First-principles data

Crystal, Space group, System, Theory, Remark, Volume per atom [A^3/atom], experimental value
PtAgCuAl, Pmmm, -1.6% biaxial strain in the (001) plane, r2SCAN, -, 14.2, -
Te, P41, -, rev-vdW-DF2, -, 33.4, Te (P3121): volume 33.99 Å³/atom (diffraction)
Cs3Ag2I, P4/mmm, -3% [100] uniaxial strain, MACE-MPA-0 (machine-learned potential), -, 46.7, -
BaCaNi2Si2, P4mm, -, MACE-MPA-0 (machine-learned potential), doubtful: it relaxed to a cell whose proportions differ from the given one's by over 8%, 22.9, -
4H-stannic sulfide, P6_3mc, +1% [11-20] uniaxial strain, HSE06+D3, -, 23.5, -
GaSF, P3m1, at 1 gigapascals, vdW-DF2, -, 20.4, -
ordered Ga0.875Al0.125S, P3m1, -, r2SCAN+D3(BJ), -, 21.5, -
SrNbF6, Fm-3m, -3.6% [110] uniaxial strain, PET-OMat-S (machine-learned potential), -, 21.8, -
tellurite (tellurium(IV) oxide), -, at 8 gigapascals, r2SCAN+D3(BJ), doubtful: it relaxed to a cell whose proportions differ from the given one's by over 8%, 13.0, TeO2 (Pbca) at ambient pressure: volume 15.36 Å³/atom (diffraction)
brannerite-type zinc metavanadate, -, -1% [001] uniaxial strain, PBEsol, -, 10.8, unstrained ZnV2O6 (C2): volume 11.07 Å³/atom (diffraction)
Ru3Al2Si, Cmmm, under biaxial strain of +4.5% in the (100) plane, MACE-MPA-0 (machine-learned potential), -, 14.0, -
wurtzite magnesium telluride, -, -4.5% [11-20] uniaxial strain, r2SCAN, -, 33.1, unstrained MgTe (P63mc): volume 33.00 Å³/atom (diffraction)
CO2, Pa-3, at 2 GPa, rVV10, -, 12.4, "CO2 (Pa-3) at ambient pressure: volume 14.82 Å³/atom (150 K, diffraction)"
Hf5Ir, Cmmm, at 4 gigapascals, PBEsol, -, 18.9, -
ZrNbCu2Sn4, Cmm2, ordered P4mm structure, PBEsol, -, 18.9, -
ordered In0.25Al0.75S, P6_3mc, under biaxial strain of +2% in the (0001) plane, rev-vdW-DF2, -, 23.5, -